Task: estimate the GW (G0W0@r2SCAN) result for CoAsS (space group P2₁3).
Answer: computed least direct gap 1.59 eV, quasiparticle weight at valence top 0.75, computed band gap with spin-orbit coupling 1.34 eV and computed least direct gap with spin-orbit coupling 1.58 eV
As measured, CoAsS (cobaltite, Pca21) has a band gap of 0.6 eV (298 K).

Q: What does GW (G0W0@r2SCAN) give for TlCu₂TaS₄ (space group Ama2)?
A: The computed least direct gap is 3.02 eV, the quasiparticle weight at valence top is 0.71, the quasiparticle weight at conduction bottom is 0.77, the computed band gap with spin-orbit coupling is 2.71 eV and the computed least direct gap with spin-orbit coupling is 2.72 eV.

Q: What does G0W0@r2SCAN give for Ag5SbS4 (space group Cmc21) (on the r2SCAN structure)?
A: The computed least direct gap is 1.61 eV.
As measured, it has a band gap of 1.62 eV (stephanite, powder, diffuse reflectance spectroscopy).

Task: estimate the GW (G0W0@HSE06) result for Cd2Sn2SbAs3 (space group C2).
Answer: computed least direct gap 0.22 eV

Task: estimate the G0W0@r2SCAN, plus r2SCAN's shift by spin-orbit coupling result for CsLu₇S₁₁ (space group Cmce) (r2SCAN+rVV10 optimized structure).
Answer: computed least direct gap 3.49 eV

Q: What does HSE06 give for Ca₄BiSe₂ (space group Cmcm)?
A: The computed least direct gap is 0.89 eV and the computed band gap with spin-orbit coupling is 0.62 eV.

Q: What does G0W0@r2SCAN give for PbCuAsS₃ (space group Pmn2₁) (r2SCAN-optimized structure)?
A: The computed least direct gap is 1.78 eV.
Measurements on it find a band gap of 1.33 eV (295 K).

Q: What does HSE06 give for K₂RhO₃ (space group P6₃/mcm)?
A: The computed least direct gap is 1.66 eV.